Calculated properties

According to r²SCAN, a Ti-for-Sc substitution (Ti_Sc) (site 1 of 2) in AuScSi (space group #187) (Ti doping level: 12.5%) has an a of 4.210 angstrom, a unit-cell edge length c of 6.834 angstrom, a ⟨d⟩ from the doped site to its 14 NNs of 3.027 angstrom and a lattice volume change on a per-atom basis of -1.066 %. At the r²SCAN+rVV10 level, a 2D sheet of Pt2SSe3 (space group #10) (1L) shows an ionization energy of 5.02 eV. According to optB88-vdW, the (100) surface of CoNiSi4 (space group C2/m) (18.6 Å film) has a density of states within about 0.2 eV of the Fermi energy of 0.209 states/eV per atom. According to r²SCAN, Zr substituting for Ti in TiNbSi4 (space group F222) (25% Zr) has a density of states within about 0.4 eV of the Fermi energy of 0.263 states/eV per atom. According to LDA, a neutral Zn-on-Sc antisite defect (Zn_Sc) in AlZnScO4 (space group #74) (28-atom supercell) has a net spin magnetic moment per cell of 0.989 μ_B and a maximum spin magnetic moment on a single atom of 0.136 μ_B. According to PBE, a neutral Ru vacancy (site 1 of 2) in beta-RuP4 (space group P-1) (30-atom cell, P-rich) has a defect formation energy of 1.95 eV. At the PET-OMat-S (machine-learned potential) level, the (110) surface of YCu (space group Pm-3m) (14.5 Å film) shows a surface energy of 0.89 J/m2. At the PBE level, In8TeSeS6 (space group Cm) shows a Se–neighbour distance averaged over the 3 closest atoms of 2.681 angstrom and a Te–neighbour distance averaged over the 3 closest atoms of 2.855 angstrom. At the TPSS level, Sc9B3In2Sn (space group #164) (remark: doubtful: it includes the strain energy of another functional's geometry) shows a ΔE_f of -0.49 eV per atom. According to optB88-vdW, a sheet of WSSe (space group P-3m1) (1 layer) (remark: doubtful: it includes the strain energy of another functional's geometry) has a ΔE_f of -0.68 eV per atom. According to r²SCAN, GaAlO3 (space group #161) has a theoretical E_gap of 4.97 eV. When GaAlO3 (alloy, R-3c) is measured, the band gap is 6.45 eV (film, XPS energy-loss onset). At the PBEsol level, the (11-20) facet of Cd2AsCl (space group #160) (8.8 Å thin film) shows an ionization energy of 5.22 eV.